Simulation summary

[CHGNet 0.3.0 (machine-learned potential)] CsCl-type RuHf: longitudinal wave speed cL in a polycrystal = 4.149 km/s, polycrystalline transverse sound velocity = 1.222 km/s, Debye temperature (elastic) = 161.0 K
[PBEsol] galena (lead(II) sulfide): longitudinal wave speed cL in a polycrystal = 3.664 km/s, polycrystalline transverse sound velocity = 2.060 km/s, Debye temperature (elastic) = 231.6 K; vs measured: longitudinal speed of sound 4080 m/s (cubic, 298 K), transverse speed of sound 2.049 km/s (295 K, Voigt-Reuss-Hill average of measured elastic constants), Debye temperature 227 K (200 K, calorimetric)